First-principles data

* VSn3Se8 [P2/m]: HSEsol calculated bandgap 0.00 eV
* Zr2ZnSi2 [C2/c]: HSE03 calculated bandgap 0.00 eV
* NaAgSe [F-43m]: HSE06 calculated bandgap 1.09 eV
* LuVO4 [I41/a], on the lattice of ScVO4: PBEsol calculated bandgap 2.57 eV [measured: unstrained LuVO4 (I41/amd): band gap 3.79 eV (normal-incidence reflectance maximum)]
* RbCaSbI6 [P312], +1.5% equibiaxial strain in (0001), other strain components zero: HSE06 calculated bandgap 3.27 eV
* Sc3AlN4 [I4/mmm], +1% biaxial strain in the (001) plane: HSE06 calculated bandgap 1.41 eV
* Ag2CdSiSe2Te2 [C2]: HSE06 calculated bandgap 1.28 eV
* In3GaSe2S2 [R3m], uniaxial strain ε = +3% along [11-20]: r2SCAN-L calculated bandgap 0.77 eV
* MgAs2 [I4122]: HSE06 calculated bandgap 1.52 eV
* lead monotelluride [Pnma], constrained to the TiTe lattice: HSE06 calculated bandgap 0.00 eV [measured: unstrained PbTe (phase not stated): band gap 0.3 eV (300 K, direct, at L point)]
* Ba2ZrSnO6 [P4/mmm]: HSE06 calculated bandgap 4.00 eV [measured: BaZr0.5Sn0.5O3 (alloy, Pm-3m): band gap 4.2 eV (UV-vis diffuse reflectance at room temperature)]
* graphite (carbon) [P63/mmc], [11-20]–[0001] shear strain: +1.2%: HSE03 calculated bandgap 0.00 eV [measured: unstrained C (graphite, P63/mmc): band gap 0.0 eV (0 K)]
* Os2O5 [C2/m]: LDA calculated bandgap 0.00 eV
* GePtO4 [I41md]: mBJ calculated bandgap 2.06 eV
* ordered AlAs0.8Sb0.2 [I-4], uniaxial strain ∥ [001]: +1.6%, transverse dimensions constant: PBEsol calculated bandgap 1.22 eV
* Sr3PbO4 [Amm2]: MGGAC calculated bandgap 2.18 eV
* Zr2S4Br3Cl [P1]: HISS+SOC calculated bandgap 2.70 eV
* CoGe2 [Cmce], -1.5% biaxial strain in the (100) plane: r2SCAN calculated bandgap 0.00 eV [measured: unstrained CoGe2 (phase not stated): band gap 0 eV (metallic, no gap)]
* ordered Sn0.2Si0.8 [C2/m]: LDA calculated bandgap 0.17 eV
* PdRu7Si4 [I-42m], on the lattice of PdPt7Si4: r2SCAN calculated bandgap 0.00 eV
* Al5P3BiSb [R3m]: PBEsol calculated bandgap 0.00 eV
* Ta2CdCl6 [C2/m]: LDA calculated bandgap 0.00 eV
* MgZnPbSnS4 [P2/m], uniaxial strain ε = +1.2% along [010]: SCAN0 calculated bandgap 1.24 eV
* SnGeO2 [P4/nmm], -1% uniaxial strain along [100]: HISS calculated bandgap 1.53 eV
* tantalum(III) nitride [I41md], +0.8% biaxial strain parallel to (001): AK13 calculated bandgap 0.86 eV [measured: unstrained TaN (ε, hexagonal B35): band gap 0 eV (a metal, no gap)]
* BaAl2Se2Te2 [Cccm]: r2SCAN calculated bandgap 2.53 eV
* CdZrZnSn [Pmmm]: HSEsol calculated bandgap 0.00 eV
* Mn4Al3Si [P4/mmm], +1.5% biaxial strain parallel to (001): PBEsol calculated bandgap 0.00 eV
* stannite-type copper zinc silicon selenide: HSE06 calculated bandgap 1.57 eV [measured: Cu2ZnSiSe4 (orthorhombic, wurtzite-derived, Pmn21): band gap 2.2 eV]
* K4SnGeSe2Te2 [Pm]: LDA calculated bandgap 0.90 eV
* SnPb7Si4 [P1]: HSE06 calculated bandgap 0.00 eV
* PbSnZn2Te4 [C2/m]: HSE06 calculated bandgap 0.00 eV